Calculated properties

| formula | space group | case | theory | result | expt. |
|---|---|---|---|---|---|
| tetragonal TlSe | - | - | BLYP | volume 34.3 Å³ per atom | volume 28.02 Å³/atom (diffraction) |
| tetragonal NH6AsO4 | I-42d | - | HSEsol | electronic permittivity 2.38 | - |
| Ni2HfGa | Fm-3m | - | PET-OMATPES (a learned potential that was trained on r2SCAN), at its own relaxed structure and not DFT's | formation energy -0.56 eV per atom | - |
| LaCuOSe | P4/nmm | - | LDA | formation energy -2.16 eV per atom | - |
| chalcopyrite ZnSnAs2 | - | - | B3LYP | Debye temperature 282 K | Debye temperature 271 K (from data near 4 K, thermal conductivity) |
| tetragonal Fe2B | - | - | r2SCAN+D4 | lattice constant a 5.074 Å; lattice constant c 4.223 Å | a = 5.109, c = 4.249 Å (tetragonal I4/mcm, 0 K) |
| trigonal MnI2 | P-3m1 | structure optimized with r2SCAN+rVV10+U | PBEsol with its own U and V | calculated band gap 2.86 eV | MnI2 (P-3m1): band gap 4.4 eV (film, 1 layer, scanning tunnelling microscopy and spectroscopy) |
| LiCrGe2O6 pyroxene | - | - | HSE06 | spin moment of Cr 2.41 μB | ordered moment 2.33 μB (monoclinic pyroxene, low-temperature, powder, for Cr, neutron diffraction) |
| brucite Mg(OH)2 | - | - | BLYP | volume 9.1 Å³ per atom | volume 8.15 Å³/atom (diffraction) |
| grossular (Ca3Al2Si3O12) | - | - | PBE | electronic permittivity 3.23 | - |
| monoclinic Na2Zn3(SeO3)4 | C2/c | - | HSE06 | lattice constant a 12.547 Å; lattice constant b 6.725 Å; lattice constant c 14.734 Å; cell angle β 90.00 degrees | - |
| cubic Rb | Im-3m | - | PBE+D3 | volume 85.6 Å³ per atom | volume 88.37 Å³/atom (77 K, diffraction) |
| RbCuZrSe3 | Cmcm | on the r2SCAN+rVV10 structure | HSE06 with spin-orbit coupling | calculated band gap 0.94 eV | band gap 0.95 eV (diffuse reflectance) |
| monoclinic Na2In2GeSe6 | Cc | - | LAK | lattice constant a 12.960 Å; lattice constant b 8.215 Å; lattice constant c 13.132 Å; cell angle β 109.14 degrees | - |
| TlAsS2 | P21/c | - | revPBE+D3 | lattice constant a 6.026 Å; lattice constant b 11.240 Å; lattice constant c 12.177 Å; cell angle β 104.35 degrees | - |
| hexagonal In2BP3O12 | P63/m | - | vdW-DF3-opt2 | lattice constant a 8.185 Å; lattice constant c 7.810 Å | a = 8.17, c = 7.737 Å (293 K, diffraction) |
| tetragonal CsAuCl3 perovskite | I4/mmm | - | vdW-DF2 | volume 33.0 Å³ per atom | volume 30.49 Å³/atom (diffraction) |
| tetragonal TbB4 | P4/mbm | - | revPBE | elastic constant C33 421 GPa; elastic constant C44 107 GPa; elastic constant C66 128 GPa | - |
| tetragonal U3Si | - | - | revPBE+D3 | volume 18.1 Å³ per atom | volume 19.77 Å³/atom (diffraction) |
| cubic UAl3 | Pm-3m | - | RPBE | spin moment of U 2.12 μB | - |
| cubic CeS | Fm-3m | - | RPBE | isotropic shear modulus 48.8 GPa; isotropic Young's modulus 118 GPa; isotropic Poisson's ratio 0.208; elastic constant C11 195 GPa; elastic constant C12 3.6 GPa; elastic constant C13 3.6 GPa | - |
| fcc Ag | - | - | PBEsol | longitudinal speed of sound 3.93 km/s; transverse speed of sound 1.80 km/s; Debye temperature 233 K | longitudinal speed of sound 3650 m/s (298 K), transverse speed of sound 1610 m/s, or 1.61 km/s (298 K), Debye temperature 225 K (bulk) |
| orthorhombic Sr(OH)2 | Pnma | - | PBE0 | formation energy -1.90 eV per atom | formation enthalpy -959 kJ/mol (298 K) |
| orthorhombic BaCrO4 | Pnma | - | rev-vdW-DF2 | volume 15.3 Å³ per atom | volume 15.38 Å³/atom (diffraction) |